We ran HSE on the (11-20) surface of Co1 Cu1 H6 K2 [P-3m1, no. 164] (thickness t = 5.6 Å) and found that its electron affinity is 1.34 eV.
When an isolated sheet of ordered Hf0.4Zr0.6Se2 [C2/m, no. 12] (layer count 2) is calculated with LDA, the electron affinity is 5.42 eV.
When the (11-20) surface of Cd4 Mg1 Se2 Te3 [R3m, no. 160] (thickness t = 4.5 Å) is calculated with BEEF-vdW, the electron affinity is 3.84 eV.
When an isolated sheet of ordered MoSe1.8Te0.2 [Cm, no. 8] (number of layers: 1) is calculated with LDA (remark: doubtful), the electron affinity is 4.26 eV.
When the (010) surface of Cd3HgS4 [Pmn21] (14.3 Å film) is calculated with HSEsol, the electron affinity is 4.59 eV.
When the (100) surface of double perovskite Cs2AgAuCl6 [I4/mmm, no. 139] (thickness t = 10.8 Å) is calculated with r²SCAN, the electron affinity is 5.29 eV.
We ran HSE on a neutral Se vacancy (site 3 of 3) in a sheet of Ga1 In3 S1 Se3 (cell size N_atoms = 32) (remark: doubtful) and found that its electron affinity is 4.21 eV.
We ran HISS on the (001) surface of MgY2F8 [C2/m] (4.3 Å film) and found that its electron affinity is 1.43 eV.
We ran r²SCAN on the (100) surface of Ag2 Ge1 Hg1 Te4 [I-42m, no. 121] (thickness t = 9.5 Å) and found that its electron affinity is 5.00 eV.
We ran r2SCAN+D3(BJ) on the (100) surface of Rh2O3(II)-type gallia (thickness t = 3.7 Å) and found that its electron affinity is 4.40 eV. Experimentally, Ga2O3 (C2/m) has an electron affinity of 4 eV (single crystal, (100) face, photoemission spectroscopy).
When the (11-20) surface of SrNiH6 [R-3m] (11.6 Å film) is calculated with r2SCAN+rVV10, the electron affinity is 3.63 eV.
When the (001) surface of tin sesquiselenide [Pnma, no. 62] (thickness t = 7.1 Å) is calculated with MS1, the electron affinity is 4.57 eV.
When the (100) surface of In2Ga3As2Sb3 [Imm2] (8.6 Å film) is calculated with vdW-DF3-opt1, the electron affinity is 4.35 eV.
We ran r2SCAN+D3(BJ) on an isolated sheet of Hf2 S8 Sn1 Ti1 [C2/m, no. 12] (number of layers: 1) and found that its electron affinity is 5.77 eV.
When a sheet of ScSbSe2Te [Cm] (1 layer) is calculated with r2SCAN+rVV10 (remark: doubtful), the electron affinity is 4.53 eV.
When the (0001) surface of Mo3 Rb1 Se3 [P6_3/m, no. 176] (thickness t = 4.5 Å) is calculated with HLE16, the electron affinity is 4.87 eV.
We ran PBEsol+D3 on the (010) surface of Ga2 In1 P2 Sb1 [Cm, no. 8] (thickness t = 8.2 Å) and found that its electron affinity is 4.02 eV.
When the (100) surface of ordered Cd0.8Zn0.2S [Imm2, no. 44] (thickness t = 4.0 Å) is calculated with HSE, the electron affinity is 3.41 eV.
We ran LDA on the (11-20) surface of Bi1 In1 Te2 [R3m, no. 160] (thickness t = 8.8 Å) and found that its electron affinity is 3.87 eV.
When the (110) surface of Pt1 S2 Sn1 Te2 [Imm2, no. 44] (thickness t = 10.8 Å) is calculated with HSE, the electron affinity is 4.83 eV.
When a sheet of IrSF [P3m1] (2 layers) is calculated with rVV10 (remark: doubtful), the electron affinity is 4.09 eV.
When the (11-20) surface of GaAl4AsSb4 [R3m] (8.6 Å film) is calculated with r2SCAN+D3(BJ), the electron affinity is 4.06 eV.
We ran GGA-PBEsol on the (010) surface of Cr1 Mn1 O6 Y2 [P2_1/c, no. 14] (thickness t = 5.6 Å) (remark: not the ground state) and found that its electron affinity is 3.67 eV.
We ran GGA-PBEsol on a neutral Mo vacancy (next to 1 S and 5 Se) in a sheet of Mo3 S2 Se4 (cell size N_atoms = 27) (remark: doubtful) and found that its electron affinity is 4.84 eV.
We ran GGA-PBEsol on the (110) surface of As3 Br1 Hg2 [C2/c, no. 15] (thickness t = 12.1 Å) and found that its electron affinity is 4.59 eV.
When a sheet of V2O5 [P21/c] (2 layers) is calculated with r2SCAN+rVV10, the electron affinity is 6.38 eV. In experiments on V2O5 (Pmmn), the electron affinity is 6.46 eV.
When the (010) surface of Cl1 H2 Ho1 O2 [P2_1/m, no. 11] (thickness t = 5.4 Å) is calculated with GGA-PBEsol, the electron affinity is 5.49 eV.
We ran optPBE-vdW on the (11-20) surface of B3 Ga1 N3 P1 [P3m1, no. 156] (thickness t = 4.3 Å) and found that its electron affinity is 4.78 eV.
When the (100) surface of Cs2CuAuBr6 [I4/mmm] (7.5 Å film) is calculated with HSE, the electron affinity is 4.76 eV.
When the (11-20) surface of tricalcium dinitride [P-3m1, no. 164] (thickness t = 11.5 Å) is calculated with r2SCAN+rVV10, the electron affinity is 1.98 eV.
When the (100) surface of zircon-type lutetium vanadate (thickness t = 3.5 Å) is calculated with r²SCAN, the electron affinity is 3.73 eV.
We ran GGA-PBEsol on a (001)-oriented film of Al1 Bi1 O3 (~10 Å thick, indexed on the ordered crystal's axes) and found that its electron affinity is 3.92 eV.